Computed values

crystal & symmetry & case & measured & functional & volume [Å³ per atom] \\
\hline
PtB & P63/mmc & - & volume = 9.91 Å³/atom (diffraction) & r²SCAN+rVV10 & 10.9 \\
Ba3TiTe5 & Imm2 & - & - & r²SCAN+rVV10 & 33.3 \\
LaCuO2 & P63/mmc & - & LaCuO2 (R-3m): volume = 18.10 Å³/atom (diffraction) & r2SCAN & 18.1 \\
cubic BaPPt & P2$_1$3, cubic & - & - & r2SCAN & 23.6 \\
hexagonal LiSb$_2$Te$_3$Th$_4$ & P6$_3$/mmc, hexagonal & - & - & r²SCAN+rVV10 & 31.2 \\
monoclinic Ba$_2$SSe$_2$ & Cc, monoclinic & - & - & r²SCAN+rVV10 & 31.3 \\
monoclinic N$_2$O$_6$Pd & P2$_1$/c, monoclinic & - & - & r²SCAN+rVV10 & 11.7 \\
hexagonal AuBaGe & P6$_3$/mmc, hexagonal & - & - & PBE & 28.8 \\
hexagonal CsF$_3$Zn & P6$_3$/mmc, hexagonal & - & - & r2SCAN & 17.9 \\
hexagonal AlHfPd$_2$ & P6$_3$/mmc, hexagonal & non-spin-polarized & - & r2SCAN & 16.7 \\
Ti4Al2CN & P-3m1 & - & - & r2SCAN & 13.5 \\
tetragonal CCaSnY$_2$ & P4/mmm, tetragonal & - & - & r2SCAN & 23.8 \\